Computed values

| compound | symmetry | case | functional | result | lab value |
|---|---|---|---|---|---|
| Li2TaNbO6 | R3 | neutral O interstitial, 40-atom cell | PBE0@PBE | theoretical largest gap near EF 5.626 eV; theoretical energy separation between the highest filled and lowest empty states 5.626 eV | - |
| ordered GeS0.5Se0.5 | Pmn2_1, no. 31 | Sn_Ge (next to 3 S), 1 in 16 | DFT (r2SCAN) | theoretical largest gap near EF 1.059 eV; theoretical energy separation between the highest filled and lowest empty states 1.059 eV | undoped GeS0.5Se0.5 (alloy, Pnma): band gap 1.28 eV (optical absorption) |
| ordered W0.75Mo0.25Se2 | Pmm2, no. 25 | neutral v_Se (site 1 of 4), 24-atom cell | PBE+D3(BJ) | theoretical largest gap near EF 0.547 eV; theoretical energy separation between the highest filled and lowest empty states 0.547 eV | - |
| MoSeTe | P-6m2 | under -0.75% of biaxial strain in the (0001) plane | rev-vdW-DF2 | theoretical largest gap near EF 0.451 eV; theoretical energy separation between the highest filled and lowest empty states 0.451 eV | - |
| ordered Mg0.5Zn0.5O | P3m1, no. 156 | Cu_Zn (site 1 of 2), 1 in 8 | PBE+D3(BJ) | theoretical largest gap near EF 0.964 eV; theoretical energy separation between the highest filled and lowest empty states 0.000 eV | Mg0.5Zn0.5O (alloy): band gap 4.5 eV (film, metastable solid solution) |
| PbSb2O6-type strontium metaantimonate | P-31m, no. 162 | neutral v_O, 27-atom cell | hybrid DFT (HSE06) | theoretical largest gap near EF 2.369 eV; theoretical energy separation between the highest filled and lowest empty states 2.369 eV | undoped SrSb2O6 (P-31m): band gap 5.0 eV (powder, optical) |
| Ga2Se2S | P1, no. 1 | neutral S_Se (site 3 of 4), 30-atom cell | HSEsol | theoretical largest gap near EF 1.977 eV; theoretical energy separation between the highest filled and lowest empty states 1.977 eV | - |
| AlGaB2N4 | Amm2, no. 38 | - | HSE06@PBE | theoretical largest gap near EF 4.475 eV; theoretical energy separation between the highest filled and lowest empty states 4.475 eV | - |
| Ga2InScO6 | R3, no. 146 | neutral v_Ga (site 2 of 2), 40-atom cell | r²SCANh | theoretical largest gap near EF 2.689 eV; theoretical energy separation between the highest filled and lowest empty states 1.499 eV; total spin magnetic moment of the cell 3 μ_B; highest spin moment of any atom 0.574 μ_B | - |
| 1T-hafnium(IV) sulfide | - | Te_S, 1 in 18 | HSE06@PBE | theoretical largest gap near EF 1.658 eV; theoretical energy separation between the highest filled and lowest empty states 1.658 eV | undoped HfS2 (P-3m1): band gap 1.9 eV |
| ordered PbSe0.25S0.75 | Pm-3m, no. 221 | Te_Se, 1 in 4 | HSE06@PBE | theoretical largest gap near EF 0.482 eV; theoretical energy separation between the highest filled and lowest empty states 0.482 eV | - |
| InVC2 | R3m | - | BLYP | theoretical largest gap near EF 0.599 eV; theoretical energy separation between the highest filled and lowest empty states 0.599 eV | - |